Simulation summary

MgTi2O4 in P21 by r²SCAN+U -> hole eff. mass (22° from a) 6.7 m_e, mh* at 7° from [101] 20 m_e, effective mass of holes in the b direction 32 m_e
Hf-Zr-Fe compound HfZr₃Fe₄ in P4/mmm by r2SCAN -> CIELAB lightness L* 78, colour parameter a* 0.00, CIELAB yellow-blue coordinate b* 2, metric chroma C*ab 2
Y4Rh in Pm by r2SCAN -> E_form -0.39 eV atom⁻¹
In₄GeSb₂Te in I4̄2m by r²SCAN+rVV10 -> bulk modulus K 46 GPa
C4H4O4N2 in P21/c by r²SCAN+rVV10 -> mean atomic volume 9.9 Å^3/atom [measured: volume = 10.99 Å³/atom (296 K, diffraction)]
C17H13N3O in P-1 by r²SCAN+rVV10 -> electron effective mass mn* (density of states) 7.4 m_e, conduction band effective density of states Nc at 300 K 5.1e+20 cm⁻³, energy separation between the two lowest conduction bands 0.17 eV, effective mass of holes 24 m_e, mdh* 12 m_e, effective density of states for holes at T = 300 K 1e+21 cm⁻³
Ho₃WB₇ (holmium tungsten boride) in Cmcm by r2SCAN -> main component Vzz of the EFG tensor at W 23.2 ×10²¹ V/m², EFG asymmetry parameter η at the W site 0.14
NaSrBiSe₃ (sodium strontium bismuth selenide) in P2₁/m by r²SCAN+rVV10 -> mean Bader effective charge QB of Na 0.86 e, mean Bader effective charge QB of Sr 1.49 e, mean Bader effective charge QB of Bi 1.18 e, mean Bader effective charge QB of Se -1.17 e